Relaxed structures from a DFT study of interstitial Ar in CaF2 (Fm-3m)

They can include metastable forms and reference structures, such as a clean host or a free molecule. Learned potentials proposed many of the starting structures, and made any amorphous part.

A periodic cell (ArCa20F40), relaxed in r2SCAN with forces of up to 0.13 eV/Å left:
61
Lattice="-2.7192 5.4383 8.1575 8.1575 5.4383 2.7192 -8.1575 5.4383 -2.7192" pbc="T T T"
F -6.802 6.8 -1.388
F -4.068 4.065 -1.347
Ca -2.719 2.718 -0.002
Ca -5.413 5.413 -0.024
Ca -0.025 5.415 0.02
Ca -2.721 8.157 -0.003
F -1.37 4.065 1.34
F 1.355 4.075 1.33
F -6.711 6.708 1.264
F -4.063 6.809 1.347
F -4.062 9.504 1.347
F -4.078 4.077 1.359
F -1.359 6.799 1.355
F 1.363 6.801 1.384
F 4.089 6.809 1.372
F -1.359 9.514 1.357
F 1.363 9.514 1.384
Ca 0.001 2.719 2.65
Ca -2.74 5.46 2.691
Ca 2.744 5.461 2.696
Ca 8.131 5.459 2.738
Ar -8.158 8.159 2.715
Ca -5.372 8.156 2.718
Ca -0.004 8.157 2.714
Ca -2.741 10.854 2.691
F -1.45 4.166 3.988
F 1.448 4.165 3.984
F -1.451 12.15 3.986
F -4.05 6.8 4.071
F -1.351 6.821 4.075
F 1.361 6.819 4.083
F 4.08 6.798 4.078
F 6.788 6.809 4.058
F -4.052 9.512 4.072
F -1.354 9.495 4.075
F 1.359 9.493 4.084
F -4.106 12.238 4.08
F -9.606 9.6 4.17
F -6.708 9.607 4.161
Ca 0.001 5.513 5.435
Ca -2.72 8.155 5.44
Ca 2.722 8.157 5.43
Ca -0.001 10.801 5.434
Ca -2.785 13.595 5.432
Ca -5.416 10.897 5.46
F -4.079 6.799 6.793
F -1.36 6.817 6.79
F 1.353 6.822 6.796
F -4.078 9.515 6.793
F -1.36 9.492 6.789
F 1.353 9.497 6.796
F 4.053 9.512 6.799
F -6.8 12.234 6.796
F -4.093 12.249 6.806
F -1.443 12.144 6.887
F 1.457 12.152 6.883
Ca 0.004 8.157 8.158
Ca 2.743 10.853 8.18
Ca -0.005 13.596 8.222
F 1.357 9.516 9.515
F 4.062 9.502 9.525

A periodic cell (ArCa39F78), relaxed in r2SCAN:
118
Lattice="-8.1575 5.4383 8.1575 -8.1575 -8.1575 5.4383 8.1575 5.4383 8.1575" pbc="T T T"
F -1.35 -1.373 1.352
Ca -2.694 -0.028 2.696
F -3.987 1.266 3.987
F -4.077 -4.079 4.078
F -4.08 -1.392 4.081
F -1.355 -1.364 4.078
F -1.324 1.36 4.083
F 1.368 1.361 4.08
Ca -5.438 -5.428 5.442
Ca -2.719 -2.727 5.437
Ca -5.44 -0.085 5.442
Ca 0.012 -0.003 5.435
Ar -5.442 2.717 5.439
Ca -2.635 2.718 5.439
Ca 2.72 2.719 5.437
F -6.796 -6.795 6.802
F -6.795 -4.086 6.797
F -4.081 -4.083 6.8
F -6.796 -1.395 6.799
F -4.082 -1.392 6.798
F -1.367 -1.35 6.785
F -1.324 1.362 6.796
F 1.368 1.362 6.796
F -1.325 4.078 6.795
F 1.367 4.077 6.794
F 4.072 4.077 6.797
F -6.889 1.265 6.894
F -3.987 1.268 6.892
F -6.892 4.171 6.889
F -3.985 4.173 6.886
Ca 2.719 5.43 8.147
Ca -8.146 -5.436 8.155
Ca -5.438 -2.729 8.165
Ca -8.183 -0.026 8.186
Ca -2.695 -0.025 8.185
Ca -5.439 2.721 8.242
Ca 0.012 2.716 8.159
F -9.482 -4.083 9.516
F -6.791 -4.081 9.519
F -4.085 -4.079 9.519
F -9.526 -1.37 9.534
F -6.795 -1.363 9.52
F -4.083 -1.362 9.519
F -1.351 -1.368 9.53
F -9.521 1.358 9.521
F -4.079 1.36 9.548
F -1.356 1.359 9.522
F 1.363 1.365 9.513
F -1.368 4.065 9.505
F 1.361 4.076 9.515
F 4.078 4.077 9.513
F -6.799 1.36 9.552
F -6.794 4.079 9.55
F -4.082 4.079 9.552
Ca -8.146 -2.717 10.88
Ca -2.731 -2.715 10.879
Ca -10.876 0.009 10.879
Ca -5.439 -0.005 10.887
Ca 0 0.009 10.877
Ca -8.16 2.718 10.886
Ca -2.717 2.717 10.886
Ca 2.72 2.709 10.871
Ca -5.438 5.446 10.886
Ca -0.025 5.41 10.852
F 1.262 6.705 12.146
F -9.512 -1.354 12.235
F -6.797 -1.36 12.232
F -4.081 -1.361 12.229
F -1.363 -1.353 12.236
F -12.238 -1.328 12.235
F -9.518 1.361 12.238
F -6.798 1.361 12.236
F -4.078 1.358 12.237
F -1.359 1.359 12.235
F 1.358 1.36 12.237
F 1.363 4.047 12.235
F -6.796 4.08 12.243
F -4.078 4.079 12.241
F -1.364 4.074 12.236
F -4.086 6.799 12.237
F -1.397 6.797 12.238
Ca -10.852 -2.691 13.619
Ca -0.025 -2.69 13.62
Ca -8.159 0.003 13.587
Ca -2.717 0.001 13.587
Ca -5.437 2.725 13.585
Ca 0 2.71 13.594
Ca -2.729 5.436 13.592
Ca -0.088 8.159 13.594
F -6.794 -1.36 14.919
F -4.082 -1.36 14.922
F -9.521 1.36 14.95
F -6.796 1.36 14.924
F -4.078 1.361 14.921
F -1.348 4.088 14.941
F -12.239 -1.357 14.956
F -9.508 -1.345 14.967
F -1.367 -1.346 14.965
F -1.356 1.36 14.952
F -6.795 4.082 14.951
F -4.08 4.082 14.953
F -4.083 6.799 14.951
F -1.394 6.802 14.957
F -1.396 9.518 14.951
Ca -5.439 -0.001 16.229
Ca -10.889 0.004 16.312
Ca -8.181 2.745 16.287
Ca -2.694 2.744 16.287
Ca -5.437 5.449 16.306
Ca -2.73 8.155 16.317
F -6.89 1.452 17.579
F -3.989 1.452 17.58
F -9.554 1.359 17.674
F -6.794 4.114 17.673
F -4.08 4.114 17.671
F -4.08 6.805 17.673
Ca -5.437 2.804 19.028
F -6.796 4.109 20.389

A periodic cell (ArCa20F40), relaxed in HSE06:
61
Lattice="-2.7192 5.4383 8.1575 8.1575 5.4383 2.7192 -8.1575 5.4383 -2.7192" pbc="T T T"
F -6.804 6.8 -1.397
F -4.083 6.797 -1.361
F -4.073 4.067 -1.335
Ca -2.719 2.718 -0.003
Ca -5.418 5.421 -0.018
Ca -0.02 5.42 0.012
Ca -2.718 8.157 -0.003
F -1.365 4.067 1.329
F 1.353 4.075 1.322
F -6.706 6.706 1.262
F -4.078 4.079 1.361
F 4.074 4.078 1.358
F -4.051 6.808 1.351
F -1.355 6.796 1.356
F 1.366 6.8 1.39
F 4.084 6.807 1.384
F -4.051 9.506 1.351
F -1.355 9.517 1.356
F 1.367 9.514 1.391
Ca 0.002 2.718 2.628
Ca -2.734 5.454 2.696
Ca 2.74 5.454 2.701
Ca 8.137 5.455 2.731
Ar -8.158 8.156 2.717
Ca -5.35 8.156 2.719
Ca -0.003 8.156 2.715
Ca -2.734 10.859 2.696
F -1.454 4.169 3.984
F 1.452 4.167 3.981
F 6.792 6.807 4.048
F -1.455 12.146 3.984
F -4.043 6.799 4.069
F -1.349 6.824 4.075
F 1.361 6.823 4.086
F 4.08 6.797 4.08
F -4.045 9.514 4.07
F -1.35 9.49 4.075
F 1.36 9.489 4.086
F -4.113 12.238 4.083
F -9.61 9.604 4.172
F -6.704 9.609 4.167
Ca 0.001 5.532 5.435
Ca -2.721 8.156 5.439
Ca 2.721 8.157 5.432
Ca 0 10.781 5.436
Ca -2.808 13.596 5.433
Ca -5.424 10.893 5.456
F -4.08 6.797 6.79
F -1.36 6.822 6.784
F 1.35 6.826 6.796
F -4.08 9.517 6.79
F -1.36 9.488 6.784
F 1.35 9.492 6.796
F 4.045 9.514 6.802
F -4.105 12.246 6.801
F -1.449 12.143 6.89
F 1.457 12.148 6.887
Ca 0.003 8.157 8.156
Ca 2.734 10.859 8.175
Ca -0.003 13.595 8.242
F 4.05 9.507 9.52

A periodic cell (ArCa20F40), relaxed in DD-RSH-CAM:
61
Lattice="-2.7192 5.4383 8.1575 8.1575 5.4383 2.7192 -8.1575 5.4383 -2.7192" pbc="T T T"
F -6.806 6.801 -1.399
F -4.084 6.796 -1.36
F -4.077 4.067 -1.331
Ca -2.72 2.718 -0.003
Ca -5.419 5.423 -0.014
Ca -0.019 5.423 0.008
Ca -2.718 8.157 -0.003
F -1.362 4.067 1.325
F 1.351 4.075 1.32
F -6.706 6.707 1.263
F -4.077 4.079 1.362
F 4.073 4.078 1.359
F -4.047 6.808 1.355
F -1.354 6.796 1.355
F 1.368 6.801 1.393
F 4.08 6.807 1.389
F -4.046 9.506 1.355
F -1.353 9.517 1.355
F 1.368 9.513 1.394
Ca 0.002 2.718 2.623
Ca -2.73 5.452 2.697
Ca 2.738 5.452 2.705
Ca 8.139 5.452 2.727
Ar -8.158 8.156 2.717
Ca -5.345 8.156 2.72
Ca -0.002 8.156 2.715
Ca -2.73 10.861 2.697
F -1.454 4.167 3.984
F 1.452 4.166 3.981
F 6.796 6.807 4.043
F -1.455 12.148 3.983
F -4.04 6.8 4.067
F -1.346 6.826 4.076
F 1.36 6.824 4.089
F 4.081 6.796 4.082
F -4.043 9.513 4.068
F -1.347 9.489 4.076
F 1.359 9.488 4.089
F -4.115 12.238 4.085
F -9.611 9.602 4.172
F -6.704 9.608 4.167
Ca 0.001 5.535 5.435
Ca -2.72 8.156 5.438
Ca 2.721 8.157 5.433
Ca 0 10.778 5.435
Ca -2.813 13.596 5.433
Ca -5.428 10.891 5.455
F -4.081 6.796 6.789
F -1.359 6.823 6.782
F 1.347 6.827 6.794
F -4.081 9.518 6.789
F -1.359 9.486 6.782
F 1.347 9.49 6.795
F 4.042 9.513 6.804
F -4.109 12.246 6.797
F -1.45 12.144 6.89
F 1.457 12.149 6.887
Ca 0.003 8.157 8.156
Ca 2.73 10.862 8.173
Ca -0.003 13.595 8.248
F 4.046 9.506 9.516
